[PBEsol+U] HfSrP2O8 in C2/m: electron effective mass m* = 1.54 m0
[r²SCAN] LaFe2Ge2 in I4/mmm: mean atomic volume = 17.2 Å³/atom
[PBEsol] Zr3Cd2O8 in C2/m: arithmetic mean of the Voigt and Reuss shear moduli = 35.52 GPa, Hill Young's modulus E_H = 97.07 GPa, ν_H = 0.366, longitudinal sound speed in the polycrystalline material = 5.431 km s⁻¹, polycrystalline transverse sound velocity = 2.493 km s⁻¹
[QSGW] Si2CN4 in Aea2: calculated smallest direct gap = 7.662 eV
[r²SCAN] Hf2Sn2Te5S3 in P1 (remark: doubtful: it includes the strain energy of another functional's geometry): formation energy = -0.74 eV atom⁻¹
[r²SCAN] InAsS4 in I-4: mean atomic volume = 26.3 Å³/atom
[MACE-MPA-0 (machine-learned potential)] Al2Co2Si in P-3m1, uniaxially strained by +2% along [0001]: strain energy E_s = 4.245 meV per atom, uniaxial tensile stress (negative in compression) = 5.101 GPa
[r²SCAN] Zn5Cd2BeS8 in R3m: formation energy = -0.93 eV atom⁻¹
[N12] InAl3P3Bi in P3m1: calculated bandgap energy = 0.00 eV
[r²SCAN] Cu2CdSnTe4 in I-42m: calculated bandgap energy = 0.16 eV
[r²SCAN] Ga2Cd2O5 in R3m: electron effective mass m* = 0.16 m0
[r2SCAN-L] MnP-type WP in Pnma, (010) in-plane biaxial strain of +1%: density of states within about 0.2 eV of the Fermi energy = 0.459 states/eV per atom, strain energy E_s = 3.897 meV per atom, average in-plane normal stress (+ tensile, − compressive) = 4.377 GPa
[SevenNet-l3i5 (machine-learned potential)] MoTaGe2Si2 in Amm2: formation energy = -0.23 eV atom⁻¹
[B3LYP] FrFeF6 in R-3m (remark: without LO-TO splitting): highest-frequency Γ mode without LO–TO splitting = 667 cm-1
[HSE06] 8H-SiC in P63mc: calculated bandgap energy = 2.65 eV [measured: band gap = 2.86 eV (8H, indirect, exciton gap)]
[r²SCAN] YTaB4 in P6/mmm: mean atomic volume = 10.3 Å³/atom
[HSE06] AlAsO4 in Cmcm: calculated smallest direct gap = 5.033 eV
[HSE06] AlTl2LiCl6 in Fm-3m: calculated bandgap energy = 5.31 eV
[PBEsol+DMFT] SnAu2Pd2 in I4/mmm, at the lattice parameters of Pd2Au2Al: calculated bandgap energy = 0.00 eV
[HSE06] Pb2K2S3 in C2/m: mean atomic volume = 33.3 Å³/atom
[LDA] ZrHfCO in P4/mmm: mean atomic volume = 11.8 Å³/atom
[LC-ωPBE] CuBaO4 in P-1: mean atomic volume = 14.1 Å³/atom
[LDA] SnIrMgLi in F-43m: density of states within about 0.2 eV of the Fermi energy = 0.400 states/eV per atom, ⟨v_F⟩ = 7.829 10⁵ m/s, arithmetic mean of the Voigt and Reuss shear moduli = 51.94 GPa, Hill Young's modulus E_H = 136.1 GPa, elastic stiffness constant C11 = 152.4 GPa, elastic stiffness constant C12 = 103.0 GPa
[TPSS] Ga2PAs in Pmc21: calculated bandgap energy = 1.09 eV [measured: Ga2PAs (alloy, F-43m): band gap = 2.0 eV (300 K)]
[OFR2] Pt4Mo in I4/m: calculated bandgap energy = 0.00 eV
[PET-MAD-S 1.6 (machine-learned potential)] In3AlNP3 in Cm, shear strain of +2.4% between the [100] and [010] directions: lowest zone-center optical phonon frequency (negative if imaginary) = 59.97 cm-1
[r²SCAN] Zn2MgSrF8 in Cmmm, (001) in-plane biaxial strain of +1.6%: maximum first-shell bond length around zinc = 2.126 Å, perpendicular strain ε_⊥ along the (001) normal = -1.194 %
[mTASK] CdSrH2O2F2 in Pm: electron effective mass m* = 0.59 m0
[optB88-vdW] SnNa2GeTe4 in Fmm2: formation energy = -0.41 eV atom⁻¹
[HSE06] AlZn2Sr2 in Immm: Debye temperature Θ_D from the average sound velocity = 224.8 K
[HSE06] GaAlNAs in Pmc21: mean atomic volume = 15.9 Å³/atom
[LDA] GaSr2O3H in I4mm (remark: doubtful: it includes the strain energy of another functional's geometry): formation energy = -2.37 eV atom⁻¹